A disordered solid solution of Bi<sub>2</sub>Te<sub>0.333</sub>Se<sub>2.667</sub> [No. 166] was studied in r2SCAN+rVV10, where its volume equals 29.8 Å³/atom. A random alloy of Al1.25As0.75O3 [R-3c] was studied in DFT-r2SCAN (remark: The cell didn't keep the structure that is given, since its atoms moved up to 2.1 Å from their sites, so its values are those of a distorted form; The semilocal gap was 0.09 eV narrower at other k-points than at the end members' valleys, so the gap is too wide by about that), where its volume equals 11.9 Å³/atom. Within DFT-r2SCAN, Cu2FeGeSe4 [I-42m] is found to have a volume of 21.6 Å³/atom. A disordered solid solution of BeSSe (Se fraction 0.631) [No. 216] was studied in DFT-r2SCAN, where its volume equals 16.1 Å³/atom. Within DFT-r2SCAN, a random alloy of Mg0.5Zn0.5SiAs2 [I-42d] is found to have a volume of 22.4 Å³/atom. ordered Rb<sub>2</sub>AuBr<sub>0.5</sub>Cl<sub>0.5</sub> [No. 10] was studied in r2SCAN+rVV10, where its volume equals 38.9 Å³/atom. Within DFT-r2SCAN, a disordered solid solution of In<sub>0.5</sub>Sc<sub>0.5</sub>TaO<sub>4</sub> [No. 13] is found to have a volume of 11.9 Å³/atom. As measured, VF4 (P21/c) has a volume of 12.83 Å³/atom (diffraction). VF<sub>4</sub> [No. 53] was studied in r2SCAN+U+rVV10, where its volume equals 12.1 Å³/atom. Within DFT-r2SCAN, TaCoP [No. 62] is found to have a volume of 12.5 Å³/atom. Within DFT-r2SCAN, Gd<sub>3</sub>Y<sub>13</sub>O<sub>24</sub> [No. 5] is found to have a volume of 15.1 Å³/atom. Within r2SCAN+rVV10, SnSbTe<sub>3</sub> [No. 11] is found to have a volume of 32.4 Å³/atom. Within r2SCAN+rVV10, a random alloy of In0.754Ga0.246P [F-43m] is found to have a volume of 24.1 Å³/atom.